Calculations on orthorhombic SrPbO3 with r²SCAN yield a volume of 15 Å³/atom. Measurements on it find a volume of 14.54 Å³/atom (diffraction). With r²SCAN, we obtain for monoclinic Ga4Si [C2/m] a volume of 20 Å³/atom. With r²SCAN, we obtain for rhombohedral Cs3Ag3Bi2 [R-3m] a volume of 39 Å³/atom. With r²SCAN, we obtain for Y2Cr3Sn5 [Pmmn] a volume of 22 Å³/atom. Calculations on orthorhombic NiAuB [Cmcm] with r²SCAN yield a volume of 11 Å³/atom. With r²SCAN, we obtain for La4Co5Ru [P-1] a volume of 20 Å³/atom. Calculations on monoclinic Na4Cu5O10 [C2/m] with r²SCAN yield a volume of 12 Å³/atom. With r²SCAN+U, we obtain for monoclinic GaAlGeO5 [P2/m] (spin-restricted) a volume of 10 Å³/atom. Calculations on triclinic RuV2O5 [P1] with r²SCAN+U yield a volume of 10 Å³/atom. Calculations on tetragonal YCuAlP [P4/nmm] with r²SCAN+rVV10 yield a volume of 18 Å³/atom. Calculations on cubic Cd3IrO6 [Ia-3] with r²SCAN yield a volume of 13 Å³/atom. With r²SCAN, we obtain for monoclinic CuMgOF2 [P2/m] a volume of 11 Å³/atom. Calculations on rhombohedral CsLiMgH4 [R3m] with r²SCAN yield a volume of 15 Å³/atom. Calculations on orthorhombic SrMgGe [Pnma] with r²SCAN yield a volume of 26 Å³/atom. Calculations on triclinic Mn2GeTaSe6 [P-1] with r²SCAN+rVV10 yield a volume of 23 Å³/atom. Calculations on trigonal KLaAg6Sc3SbO12 [P312] with r²SCAN yield a volume of 15 Å³/atom. Calculations on monoclinic SrScCoRuAg [Pm] with r²SCAN yield a volume of 21 Å³/atom. With r²SCAN, we obtain for monoclinic Mg3ScAlN4 [P21/c] a volume of 12 Å³/atom. Calculations on tetragonal Fe2GeS4 [P-42m] with r²SCAN+rVV10 yield a volume of 20 Å³/atom. Calculations on Au2TiSi [Cmcm] with r²SCAN yield a volume of 16 Å³/atom. With r²SCAN, we obtain for tetragonal Sr2HfZn [P4/nmm] a volume of 36 Å³/atom. With r²SCAN, we obtain for trigonal SrNb [P-3m1] a volume of 39 Å³/atom. Calculations on monoclinic RuO3 [P21] with HSE06+D3 yield a volume of 14 Å³/atom. With r²SCAN, we obtain for SrZr2NbN5 [Pnma] a volume of 13 Å³/atom.